Calculated properties

- ordered Mg₀.₂Zn₀.₈S, thin film exposing the (11-20) face, ≈8-Å-thick layer with the outermost S substituted by Se, indices in the ordered crystal's lattice basis: revPBE calculated smallest direct gap 2.553 eV
- 4H-Ge [P63/mmc], (0001) surface, 6.6 Å film, hydrogen-capped: PBE calculated smallest direct gap 0.552 eV
- magnesium metastannate, thin film exposing the (0001) face, approximately 10 Å thick, with Cd on the outermost Mg sites: revPBE+D3 calculated smallest direct gap 2.148 eV
- 1T-hafnium(IV) selenide [P-3m1], nanosheet, 2-layer-thick film: rSCAN calculated smallest direct gap 1.731 eV [lab value: bulk HfSe2 (1T, P-3m1): smallest direct gap 2.02 eV (reflectivity)]
- ordered Si₀.₅Ge₀.₅ [Cm]: HSEsol calculated smallest direct gap 1.577 eV
- SnSSe (110) surface [Imma], 8.0 Å thick: HSE06@PBE calculated smallest direct gap 1.505 eV
- ordered W₀.₅Mo₀.₅Se₂ [Pmma], nanosheet, 2-layer-thick film: revTPSS calculated smallest direct gap 1.333 eV [lab value: bulk W0.5Mo0.5Se2 (alloy, P63/mmc): smallest direct gap 1.6 eV (80 K, reflectance)]
- cinnabar cadmium(II) telluride (10-10) surface, 5.2 Å thick: PBE calculated smallest direct gap 1.325 eV [lab value: bulk CdTe (F-43m): band gap 1.44 eV (298 K)]
- monoclinic HfO2 [P21/c], (010) surface, 10.4 Å film: HSE06@PBE calculated smallest direct gap 3.321 eV [lab value: bulk HfO2 (monoclinic, P21/c): smallest direct gap 5.61 eV (powder, 300 K, diffuse reflectance)]
- InGaPAs (11-20) surface [P3m1], 8.3 Å thick: HSE06@PBE calculated smallest direct gap 1.966 eV
- monoclinic GaAlO₃ (100) surface, 5.8 Å thick: HSE06@PBE calculated smallest direct gap 4.904 eV [lab value: GaAlO3 (alloy, R-3c): band gap 6.45 eV (film, XPS energy-loss onset)]
- α-ZrNI [Pmmn]: PBE0@PBE calculated smallest direct gap 3.148 eV